{"compound": "CuV₂Se₄", "space_group": "C2/m", "method": "r²SCAN+rVV10", "calculated E_gap [eV]": 0.00}
{"compound": "HgMg₃Se₂Te₂", "space_group": "R3m", "method": "HSE06", "calculated E_gap [eV]": 1.36}
{"compound": "K₂CaBr₄", "space_group": "I4/mmm", "method": "PBEsol", "calculated E_gap [eV]": 3.95}
{"compound": "Ti₃Nb₃Pb₂", "space_group": "R32", "method": "HSE06", "calculated E_gap [eV]": 0.00}
{"compound": "Sb₃AsS₃", "space_group": "R-3m", "system": "+1.5% biaxial strain in the (0001) plane, other dimensions held", "method": "r²SCAN+D3(BJ)", "calculated E_gap [eV]": 0.00}
{"compound": "TiSn3S2Se4Te2", "space_group": "P3m1", "system": "on the lattice of TiMo3S2Se4Te2", "method": "PBEsol+DMFT", "calculated E_gap [eV]": 0.00}
{"compound": "Cd₆Si₂NF", "space_group": "Fm-3m", "system": "on the lattice of Ca6Si2NF", "method": "r2SCAN", "calculated E_gap [eV]": 0.00}
{"compound": "alpha-cristobalite SiO2", "space_group": "P41212", "system": "+3% shear strain between [001] and [110]", "experiment": "unstrained SiO2 (amorphous): band gap 8.9 eV (approximate)", "method": "HSE06", "calculated E_gap [eV]": 7.38}
{"compound": "CaMgPH", "space_group": "R-3m", "method": "r2SCAN", "calculated E_gap [eV]": 1.64}
{"compound": "LiNCO", "space_group": "Cmcm", "method": "HSE06+D3", "calculated E_gap [eV]": 6.77}
{"compound": "TiPdSi", "space_group": "Pnma", "method": "PBEsol+DMFT", "calculated E_gap [eV]": 0.00}
{"compound": "MgAg₂F₈", "space_group": "I422", "method": "HSE06", "remark": "doubtful: two programs disagree under PBEsol", "calculated E_gap [eV]": 3.21}
{"compound": "B20-type manganese monogermanide", "system": "-1.5% uniaxial strain along [001]", "experiment": "unstrained MnGe (P213): band gap 0 eV (a metal, no gap)", "method": "HSE06", "calculated E_gap [eV]": 0.00}
{"compound": "KAlTe₂", "space_group": "P4₂/m", "method": "r²SCAN+D3(BJ)", "calculated E_gap [eV]": 2.27}
{"compound": "Cs₂NaVI₆", "space_group": "P-3m1", "system": "+4.5% shear strain between [1-100] and [0001]", "method": "WC", "calculated E_gap [eV]": 0.00}
{"compound": "AuScO2", "space_group": "R-3m", "system": "on the lattice of AgScO2", "method": "HSE06", "calculated E_gap [eV]": 2.85}
{"compound": "Mg4Pd3Au", "space_group": "R-3m", "method": "rMS-RPBEl", "calculated E_gap [eV]": 0.00}
{"compound": "HfFe₂Al", "space_group": "Fm-3m", "system": "-2% uniaxial strain along [110]", "method": "PBEsol", "calculated E_gap [eV]": 0.00}
{"compound": "Mo2RuCo", "space_group": "P4/mmm", "method": "BLYP", "calculated E_gap [eV]": 0.00}
{"compound": "Au₃BiSe₄", "space_group": "I-42m", "method": "r2SCAN", "calculated E_gap [eV]": 0.00}
{"compound": "tungsten trisulfide", "space_group": "Pbcn", "method": "DD-r²SCANH", "calculated E_gap [eV]": 1.33}
{"compound": "Mg₂SrUO₆", "space_group": "R-3", "method": "HSE06", "calculated E_gap [eV]": 4.08}
{"compound": "strontium hafnate", "space_group": "P6₃mc", "system": "at 15 GPa", "experiment": "SrHfO3 (cubic perovskite, Pm-3m) at ambient pressure: band gap 6.1 eV", "method": "r2SCAN", "calculated E_gap [eV]": 2.92}
{"compound": "hydrogen bromide", "space_group": "Fm-3m", "method": "MS2", "calculated E_gap [eV]": 0.00}
{"compound": "strontium aluminum niobate", "space_group": "Fm-3m", "method": "PBEsol", "calculated E_gap [eV]": 3.05}
{"compound": "alpha-silver gallium oxide", "space_group": "R-3m", "system": "+1.5% biaxial strain in the (0001) plane", "experiment": "unstrained AgGaO2 (α, delafossite, R-3m): band gap 2.38 eV", "method": "MVS", "calculated E_gap [eV]": 1.32}
{"compound": "CdFeIr₂", "space_group": "Fm-3m", "method": "HSE06", "calculated E_gap [eV]": 0.00}
{"compound": "Li8SnGeO8", "space_group": "Amm2", "system": "+4.5% shear strain between [010] and [001]", "method": "HSE06", "calculated E_gap [eV]": 5.04}
{"compound": "LaNbP₂", "space_group": "R-3m", "method": "HSE06", "calculated E_gap [eV]": 0.00}
{"compound": "Cu₂GeSTe₂", "space_group": "Imm2", "method": "HSE06", "calculated E_gap [eV]": 0.00}
{"compound": "Ni5Co2Sn", "space_group": "I4/mmm", "system": "at 2.5 GPa", "method": "HSE06", "calculated E_gap [eV]": 0.00}
{"compound": "PbGe₃Se₆", "space_group": "Pm", "system": "+6.75% shear strain between [100] and [010]", "method": "HSE06", "calculated E_gap [eV]": 0.00}